Computed values

We ran hybrid DFT (HSE06) on Al3NP2 [#156] (on the lattice of Ga3NP2) and found that its calculated smallest direct gap is 0.904 eV. In the lab, SnO2 (rutile, P42/mnm) shows a band gap of 3.6 eV (direct, low temperature). When SnO2 [#164] is calculated with HSE06@PBE, the calculated smallest direct gap is 3.392 eV. We ran hybrid DFT (HSE06) on Li2SiO3 [#36] and found that its calculated smallest direct gap is 7.421 eV. We ran GW (G₀W₀@PBEsol) on B2AsSb [#115] and found that its calculated smallest direct gap is 1.367 eV. We ran hybrid DFT (HSE06) on ordered Ge0.25Si0.75 [#42] and found that its calculated smallest direct gap is 0.919 eV. In the lab, CdTe (F-43m) shows a band gap of 1.56 eV (zincblende, 300 K). We ran DFT-PBE on CdTe and found that its calculated smallest direct gap is 0.748 eV. Measurements on Al0.5In0.5N (alloy, wurtzite, P63mc) find an optical gap of 2.56 eV (film, sputtered on sapphire, degenerate n-type 10^20-10^21 cm-3, Burstein-Moss shifted). We ran hybrid DFT (HSE06) on ordered Al0.5In0.5N [#166] and found that its calculated smallest direct gap is 3.614 eV. When Li3As [P63/mmc] is calculated with DFT-PBE, the calculated smallest direct gap is 1.752 eV. We ran GW (G₀W₀@PBE) on Pb2CdS2Se [#164] and found that its calculated smallest direct gap is 1.138 eV. When Mg0.5Zn0.5O (alloy, P63mc) is measured, the band gap is 4.5 eV (film). When ordered Mg0.5Zn0.5O [#160] is calculated with HSE06@PBE, the calculated smallest direct gap is 3.466 eV. When Cs2AuSbCl6 [Fm-3m] is calculated with SCAN, the calculated smallest direct gap is 1.536 eV. We ran DFT-PBEsol on NaNCO [#160] (+2% biaxial strain in the (0001) plane, other dimensions held) and found that its calculated smallest direct gap is 4.533 eV. When unstrained ZnS (2H, P63mc) is measured, the band gap is 3.91 eV (2 K, gap at Gamma). We ran GW (G₀W₀@PBE) on 2H-ZnS (+2.4% uniaxial strain along [0001]) and found that its calculated smallest direct gap is 3.282 eV. When CsO3Cl [#160] (on the lattice of RbO3Cl) is calculated with DFT (r2SCAN), the calculated smallest direct gap is 5.575 eV. Experiment gives ZnSe (F-43m) at ambient pressure a band gap of 2.8 eV (0 K). We ran HSE06@PBE on zinc-blende ZnSe [F-43m] (at 3 GPa) and found that its calculated smallest direct gap is 2.600 eV. When unstrained SiC (cubic, F-43m) is measured, the smallest direct gap is 6.0 eV (300 K). We ran HSE06@PBE on 2H-SiC [#186] (+1% biaxial strain in the (10-10) plane) and found that its calculated smallest direct gap is 5.032 eV.